palladium copper silver antimonide Pd$_6$Cu$_3$AgSb$_2$ [Cm, no. 8] by DFT-HSE06 => formation energy from the elements -0.38 eV atom⁻¹
wurtzite InP [P63mc], Sb substituting for In, 1 in 24 by DFT-r2SCAN => unit-cell parameter a 4.182 Å, lattice constant c 6.866 Å, ⟨d$_{NN}$⟩ (dopant site, 4-fold coordination) 2.706 Å, lattice volume change on a per-atom basis 0.965 %
Au1 Ge1 P2 [I$\bar{4}$2d, no. 122] by MS0 => electronic DOS in a window of about ±0.4 eV centered on the Fermi energy 0.420 states/eV per atom
indium tin molybdenum oxide In$_2$SnMoO$_8$ [Cmmm, no. 65] by WC => formation energy from the elements -1.66 eV atom⁻¹
intermetallic Ru$_3$Co [P6$_3$/mmc, no. 194] by DFT-HSE06 => electronic DOS in a window of about ±0.2 eV centered on the Fermi energy 0.689 states/eV per atom
intermetallic MgInBi [Pnma, no. 62] by v2-sregTM => calculated band gap 0.00 eV
lanthanum nickel oxide LaNiO$_3$ [R$\bar{3}$c, no. 167], point defect $\mathrm{Hf_{La}}$, 1 of 8 replaced by DFT-r2SCAN (remark: doubtful: the result may have an error that comes from the set-up or the analysis) => ⟨d$_{NN}$⟩ (dopant site, 9-fold coordination) 2.446 Å
Li8 O16 Se3 Te1 [P2, no. 3], point defect $\mathrm{V_{Li}}$ (q = 0) (site 5 of 5), periodic cell with 28 atoms by DFT-HSE06 (remark: doubtful: the cell, or its vacuum, may be too small for this result) => mean radial displacement of the defect's first coordination shell (positive outward) 0.086 Å, largest atomic shift in the host crystal 0.197 Å
tantalum tungsten vanadium carbide Ta$_5$W$_2$VC$_8$ [Cm, no. 8], point defect $\mathrm{Vac_{C}}$ (q = 0) (next to 2 Ta, 2 V and 2 W), periodic cell with 48 atoms by DFT-PBEsol => electronic DOS in a window of about ±0.4 eV centered on the Fermi energy 0.393 states/eV per atom
HgS [C2] by DFT-PBEsol => cell volume per atom 23.3 A^3/atom; vs expt.: HgS (F-43m): volume = 25.05 Å³/atom (diffraction)
Br1 Eu1 I1 [Pnma, no. 62], point defect $\mathrm{Cl_{Br}}$, 1 of 8 replaced by DFT-PBEsol => calculated width of the largest electronic gap close to E$_F$ 0.524 eV, calculated energy gap between occupied and unoccupied states 0.524 eV
sodium aluminum tin oxide NaAlSn$_2$O$_6$ [R3, no. 146] by DFT-HSE06 => formation energy from the elements -2.05 eV atom⁻¹
Al15 Cd1 In12 Mg4 Sr8 [I$\bar{4}$m2, no. 119] by OFR2 => electronic DOS in a window of about ±0.4 eV centered on the Fermi energy 0.273 states/eV per atom
Y3WO7 [C2221], neutral Y-on-W antisite, 44-atom cell, from the pure elements by WC (remark: doubtful: it includes the strain energy of another functional's geometry) => formation energy E$_f$ -5.16 eV
ordered In0.2Ga0.2Al0.6Sb (010) [Imm2, #44], thickness t = 8.8 Å by HSEsol => electron affinity χ 3.90 eV
Ni6Zn2C [Fm-3m], (111) surface, 12.5 Å film by DFT-PBEsol => electronic DOS in a window of about ±0.2 eV centered on the Fermi energy 0.551 states/eV per atom